We ran PBEsol on a 2D form of Br6 Cd1 Ti1 and found that its IP is 6.99 eV. We ran PET-OMat-S (machine-learned potential) on Pb4 Se4 Sn1 Te1 (R3m, no. 160) and found that its G_Hill is 20.36 GPa, its E_Hill is 51.95 GPa, its elastic tensor component C11 is 67.92 GPa, its elastic tensor component C12 is 22.21 GPa, its elastic tensor component C13 is 29.38 GPa and its elastic tensor component C33 is 51.11 GPa. When a 2D form of rhombohedral BiI3 (2L) is calculated with PBEsol+D3(BJ), the computed E_g^dir is 2.402 eV. Experimentally, bulk BiI3 (R-3) has a smallest direct gap of 1.96 eV (single crystal, spectroscopic ellipsometry). We ran PBE+D3(BJ) on Mo1 Re1 S3 Te1 (P3m1, no. 156) and found that its unit-cell edge length a is 3.175 Å and its c is 12.70 Å. We ran PBEsol on gallium replacing mercury in Cd3 Hg1 S4 (Amm2, no. 38) (on 1 of 4 sublattice sites) (remark: doubtful) and found that its energy of substitution is -0.51 eV. When a Ge2 Si4 W3(010) slab (Fmm2, no. 42) (6.9 Å thick film) is calculated with PBEsol, the work function Φ is 4.48 eV. When the (010) surface of Ba3Al2Si2 (Immm) (7.7 Å film) is calculated with PBE, the nearest-neighbor distance averaged over all atoms is 2.924 Å, the separation of the film's two opposite outermost atomic planes is 5.473 Å and the shortest interatomic distance is 2.512 Å. We ran LDA on an Al1 Ga1 P1 Sb1(11-20) slab (R3m, no. 160) (6.2 Å thick film) and found that its IP is 5.25 eV. When a 2D form of Ga1 Se1 Te1 Tl1 (P-3m1, no. 164) (1-layer slab) is calculated with r2SCAN+rVV10 (remark: doubtful), the work function Φ is 4.98 eV. When a neutral native bismuth interstitial in Laves phase CsBi2 (24-atom supercell, Cs-rich conditions) is calculated with r2SCAN (remark: doubtful), the formation energy E_f is 2.80 eV. We ran PBE+rVV10L on 1T-TiSe2 (remark: doubtful: it includes the strain energy of another functional's geometry) and found that its E_form is -1.12 eV/atom. We ran HSE06 on LiInTe2 (P3m1) and found that its computed E_g^dir is 0.597 eV. Experiment gives LiInTe2 (chalcopyrite, I-42d) a band gap of 1.46 eV.